Calculations on trigonal SnIn$_4$S$_7$ (P-3m1, No. 164) with r²SCAN+rVV10 yield an energy of formation of -0.75 eV/atom.

Calculations on rhombohedral KGaSSe (R3m, No. 160) with r²SCAN+D3(BJ) yield an energy of formation of -1.00 eV/atom.

Calculations on trigonal Mo$_2$Si (P-3m1, No. 164) with vdW-DF2 yield an energy of formation of 0.19 eV/atom.

With HSE06 hybrid DFT, we obtain for monoclinic WTiSi$_2$ (P2$_1$/m, No. 11) an energy of formation of -0.41 eV/atom.

Calculations on trigonal Ba$_3$Au$_2$Cd$_2$As$_4$ (P-3m1, No. 164) with HSE06 hybrid DFT yield an energy of formation of -0.92 eV/atom.

With DFT-LDA, we obtain for trigonal ordered Mg$_{0.5}$Zn$_{0.5}$S$_{0.75}$Se$_{0.25}$ (P3m1, No. 156) an energy of formation of -1.16 eV/atom.

With PET-OMat-S+D3(BJ) (machine-learned potential), we obtain for monoclinic InAl$_2$SeS$_2$ (C2/m, No. 12) an energy of formation of -0.72 eV/atom.

With RPA@r²SCAN, we obtain for AgI3 (R-3m) an energy of formation of -0.28 eV/atom.

Calculations on tetragonal LiGa$_2$Ge (P4/mmm, No. 123) with PET-OMat-S (machine-learned potential) yield an energy of formation of -0.13 eV/atom.

With WC, we obtain for K3RbZnAs2 (R3m) (remark: doubtful: it includes the strain energy of another functional's geometry) an energy of formation of -0.42 eV/atom.

With BEEF-vdW, we obtain for monoclinic HfPtSe$_2$Te$_2$ (Pm, No. 6) an energy of formation of -0.64 eV/atom.

Calculations on rhombohedral Cs$_3$PS$_3$ (R3m, No. 160) with r²SCAN+D3(BJ) (remark: doubtful: it includes the strain energy of another functional's geometry) yield an energy of formation of -1.20 eV/atom.

With MS0, we obtain for monoclinic ordered In$_{0.5}$Ga$_{0.5}$Al$_2$PBi$_2$ (Cm, No. 8) (remark: doubtful: the cell isn't fully relaxed) an energy of formation of -0.13 eV/atom.

With DFT-LDA, we obtain for monoclinic ZrTe$_2$S$_6$ (C2/m, No. 12) (remark: doubtful: it includes the strain energy of another functional's geometry) an energy of formation of -0.58 eV/atom.

With r2SCAN meta-GGA, we obtain for tetragonal LaY$_3$O$_4$F$_4$ (I4mm, No. 107) an energy of formation of -4.18 eV/atom.

With HSE06 hybrid DFT, we obtain for hexagonal rubidium dichloroiodide (RbICl$_2$) (P6$_3$/mmc, No. 194) (remark: doubtful: it includes the strain energy of another functional's geometry) an energy of formation of -1.18 eV/atom. In experiments on RbICl2 (Pnma), the formation enthalpy is -491.3 kJ/mol, or -1.273 eV/atom (powder, reaction calorimetry with aqueous silver nitrate).